DFT results

r2SCAN predicts that four-layer hexagonal RuBaO3 (no spin) has an average volume per atom of 13 Å³ per atom. When RuBaO3 (R-3m) is measured, the volume is 13.78 Å³/atom (diffraction).
r2SCAN predicts that trigonal Ta2MgSr3O9 (space group P-3m1) has an average volume per atom of 13 Å³ per atom.
r²SCAN+rVV10 gives hexagonal Li2O2 (space group P63/mmc) an average volume per atom of 8 Å³ per atom. In the lab, it shows a volume of 8.37 Å³/atom (diffraction).
r2SCAN predicts that orthorhombic Zn2SrO3 (space group Cmc2_1) has an average volume per atom of 14 Å³ per atom.
vdW-DF-cx predicts that Al2As2Te5 (space group P-3m1) has an average volume per atom of 26 Å³ per atom.
r2SCAN predicts that monoclinic Ru2Nd5O12 (space group C2/m) has an average volume per atom of 15 Å³ per atom.
r2SCAN gives FeAsS (space group P21/c) an average volume per atom of 14 Å³ per atom. Measurements on FeAsS (P21/c) find a volume of 14.62 Å³/atom (diffraction).
r²SCAN+U predicts that Na4Ni5O10 (space group P-1) has an average volume per atom of 10 Å³ per atom.
r²SCAN+U predicts that orthorhombic FeNa2RbO3 (space group Pnma) has an average volume per atom of 15 Å³ per atom.
r2SCAN gives orthorhombic RuLu3 (space group Pnma) an average volume per atom of 24 Å³ per atom.
r2SCAN gives cubic Ni6MnAs (space group Fm-3m) an average volume per atom of 11 Å³ per atom.
r²SCAN+U gives monoclinic V3Si2O8 (space group Pc) an average volume per atom of 10 Å³ per atom.
r²SCAN+rVV10 predicts that Sr(SH)I (space group P21/m) has an average volume per atom of 28 Å³ per atom.
r2SCAN gives rhombohedral Ti8N5 (space group R-3m) an average volume per atom of 11 Å³ per atom.
r2SCAN predicts that NbAu (space group Pmmn) has an average volume per atom of 18 Å³ per atom.
r2SCAN predicts that monoclinic Na4Li5B3O9 (space group C2/c) has an average volume per atom of 10 Å³ per atom. As measured, it has a volume of 10.00 Å³/atom (diffraction).
r²SCANh gives rock-salt SrO (space group Fm-3m) an average volume per atom of 17 Å³ per atom. In experiments on SrO (Fm-3m), the volume is 14.99 Å³/atom (diffraction).
r2SCAN predicts that Ba2TiO4 (space group I4/mmm) has an average volume per atom of 15 Å³ per atom. Experiment gives Ba2TiO4 (P21/c) a volume of 17.65 Å³/atom (diffraction).
r2SCAN gives Sr5Si2Bi (space group I4/mcm) an average volume per atom of 34 Å³ per atom.
r2SCAN gives La3Cu3Bi4 (space group I-43d) an average volume per atom of 26 Å³ per atom.
r²SCAN+U gives Ruddlesden–Popper Sr3V2O7 (space group I4/mmm) an average volume per atom of 13 Å³ per atom.
r2SCAN gives orthorhombic Ir3RuO8 (space group Immm) an average volume per atom of 11 Å³ per atom.
r2SCAN gives orthorhombic GaZn3Sr4 (space group Pmm2) an average volume per atom of 31 Å³ per atom.
r2SCAN predicts that orthorhombic Pt2Co3 (space group Fdd2) has an average volume per atom of 13 Å³ per atom.
HSE06 predicts that Cu6CrO8 (space group Fm-3m) has an average volume per atom of 12 Å³ per atom.
HSE06 predicts that orthorhombic ScYO3 (space group Pnma) has an average volume per atom of 12 Å³ per atom.
r2SCAN gives trigonal In7Ba2 (space group P-3m1) an average volume per atom of 30 Å³ per atom.
r²SCAN+U predicts that inverse spinel Ga2MgO4 (space group Imma) has an average volume per atom of 10 Å³ per atom.
r2SCAN predicts that hexagonal MoLiRbO4 (space group P6_3) has an average volume per atom of 18 Å³ per atom.
r²SCAN+rVV10 gives rhombohedral Bi2Ag3Na3 (space group R-3m) an average volume per atom of 26 Å³ per atom.
r²SCAN+rVV10 gives monoclinic ZrSeS (space group P2_1/m) an average volume per atom of 24 Å³ per atom.
r2SCAN predicts that rhombohedral AgTlO2 (space group R-3m) has an average volume per atom of 16 Å³ per atom.